First-principles data

We ran HSE06 hybrid DFT on TiAg (space group P-6m2) (1 + 1 superlattice) and found that its DOS within ~0.4 eV of E_F is 0.937 states/eV per atom.
We ran DFT (PBEsol) on orthorhombic Sr2IrGe (space group Amm2) and found that its DOS within ~0.2 eV of E_F is 0.591 states/eV per atom, its average electron speed at the Fermi level is 3.656 10⁵ m/s, its VRH shear modulus G is 20.12 GPa, its aggregate Young's modulus Y (VRH) is 52.61 GPa, its orientationally averaged unscreened plasma frequency is 3.259 eV and its ρ_0λ averaged over transport directions is 22.35 10⁻¹⁶ Ω m².
We ran r2SCAN-L on tetragonal ZrNbMo (space group I4mm) and found that its DOS within ~0.2 eV of E_F is 1.255 states/eV per atom and its average electron speed at the Fermi level is 3.196 10⁵ m/s.
When rhombohedral HgAl4As4Se (space group R3m) is calculated with DFT (PBEsol), the harmonic mean of the directional hole effective masses is 0.239 m0.
We ran revM11 on orthorhombic zirconium germanate (space group Cmmm) and found that its calculated smallest valence-to-conduction band gap at the same k-point is 8.877 eV.
We ran r2SCAN meta-GGA on tetragonal MgNi2Al (space group P4/mmm) (uniaxial strain ε = +2.25% along [110]) and found that its atomic volume is 12.9 A^3/atom.
When trigonal W2Si3C5 (space group P3m1) is calculated with r2SCAN meta-GGA, the DOS within ~0.2 eV of E_F is 0.335 states/eV per atom.
When trigonal B4N2PAs (space group P3m1) (P = 6 GPa) is calculated with DFT (PBEsol), the DOS within ~0.2 eV of E_F is 0.088 states/eV per atom.
When LuPt2Si2 (space group I4/mmm) is calculated with OFR2 (remark: doubtful: it includes the strain energy of another functional's geometry), the E_f is -0.96 eV atom⁻¹.
When tetragonal NbRhNi2 (space group P4/mmm) is calculated with DFT (PBEsol), the atomic volume is 12.7 A^3/atom.
In the lab, Ti (P63/mmc) shows a volume of 17.64 Å³/atom (diffraction). We ran vdW-DF-cx on hexagonal titanium (space group P6/mmm) and found that its atomic volume is 16.6 A^3/atom.
We ran r2SCAN meta-GGA on monoclinic AsSeF (space group P21/m) (remark: doubtful) and found that its conduction-band effective mass is 0.54 m0.
We ran r2SCAN meta-GGA on orthorhombic Mg2CdZnTeSe3 (space group Pmm2) and found that its average high-frequency dielectric constant is 5.484 and its directionally averaged long-wavelength refractive index is 2.342.
When tetragonal lead diselenide (space group I4/mcm) (uniaxial strain ε = +1.5% along [100]) is calculated with GFN1-xTB (tight binding), the E_strained − E_unstrained is 1.433 meV/atom and the applied uniaxial stress (σ > 0 for tension) is 1.368 GPa.
We ran HSE06 hybrid DFT on orthorhombic Be2PN3 (space group Cmc21) (P = 10 GPa) and found that its calculated smallest valence-to-conduction band gap at the same k-point is 6.489 eV.
When Cu3PSe4 (space group I-42m) is calculated with DFT (PBEsol), the frequency of the lowest Γ-point optical mode (negative values denote imaginary frequencies) is 51.39 1/cm.
When hexagonal Ca4N2ClI (space group P-6m2) (uniaxial strain ε = -1% along [11-20]) is calculated with r2SCAN meta-GGA, the calculated VBM–CBM gap is 2.72 eV.
We ran DFT (PBEsol) on monoclinic TiTaWMo (space group Pm) (remark: without LO-TO splitting) and found that its highest phonon wavenumber at q = 0 (without LO–TO splitting) is 257 1/cm.
When tetragonal Ba2SrCaTe4 (space group I4/mmm) is calculated with r2SCAN meta-GGA (remark: doubtful), the conduction-band effective mass is 0.38 m0.
We ran r2SCAN meta-GGA on trigonal FrLi3S2 (space group P-3m1) (+2% biaxial strain parallel to (10-10), zero out-of-plane strain) and found that its calculated smallest valence-to-conduction band gap at the same k-point is 3.104 eV.
When tetragonal Ti3NbW2Al2 (space group I4mm) is calculated with SCAN (remark: doubtful: it includes the strain energy of another functional's geometry), the mixing energy relative to Ti2WAl and Nb2WAl in the P4/mmm structure is -18.21 meV/atom.
We ran vdW-DF-cx on Hf2SnPtSe8 (space group P2/m) (-1.2% uniaxial strain along [100]) and found that its DOS within ~0.4 eV of E_F is 0.272 states/eV per atom.
When W3Mn (space group Cmmm) is calculated with r2SCAN meta-GGA, the DOS within ~0.2 eV of E_F is 0.620 states/eV per atom, the average electron speed at the Fermi level is 4.709 10⁵ m/s, the spin polarisation near the Fermi level is -2.83 % and the largest local spin magnetic moment μ_spin is 2.916 μ_B.
We ran SCAN+rVV10 on hexagonal ZrNiAl (space group P63/mmc) and found that its E_f is -0.62 eV atom⁻¹.